Computed values

TiPd (P4/mmm)
functional: GGA-PBEsol
calculated band gap: 0.00 eV

hexagonal tungsten carbide, +2.4% strain applied along the [0001] axis
functional: GGA-PBEsol
remark: without LO-TO splitting
highest zone-center phonon: 597 cm-1

TaCo3 (Fmmm)
functional: GGA-PBEsol
volume: 11.8 Å³/atom
lab value: TaCo3 (Pm-3m): volume = 12.36 Å³/atom (diffraction)

LaYO2H2 (P-4m2), superlattice with 1/1 periodicity
functional: HSE
volume: 13.6 Å³/atom

Sc2Si (Cmcm), using the Y2Si cell parameters
functional: r2SCAN+SOC
calculated band gap: 0.00 eV

LaCu2BiO2S2 (P4mm), on the lattice of LaCu2BiO2Se2
functional: LDA
calculated band gap: 0.26 eV

MnP-type nickel germanide, +1.5% strain applied along the [010] axis
functional: GGA-PBEsol
volume: 13.1 Å³/atom
lab value: unstrained NiGe (Pnma): volume = 13.40 Å³/atom (diffraction)

Ga3AlN3Sb (Cm)
functional: r²SCAN
volume: 14.5 Å³/atom

Cs2YbCl4 (I4/mmm), at a pressure of 1.5 GPa
functional: GGA-PBEsol
lowest optical phonon at the zone centre (negative if imaginary): 42.28 cm⁻¹

Rh2AgGa3 (P4/mmm)
functional: HSE
remark: doubtful: it relaxed to a cell whose proportions differ from the given one's by over 8%
formation energy: -0.57 eV/atom

SrGaTaSe5 (C2/c)
functional: SevenNet-l3i5 (machine-learned potential)
formation energy: -0.93 eV/atom

C2H3AgClN (P2_1/m), at a pressure of 3 GPa
functional: r2SCAN+D3(BJ)
lattice constant a: 3.561 Å
lattice constant b: 5.818 Å
lattice constant c: 8.958 Å
density: 3.323 g/cm³
mean distance to the nearest neighbour: 1.382 Å
shortest distance from Cl to its first shell of neighbours: 2.373 Å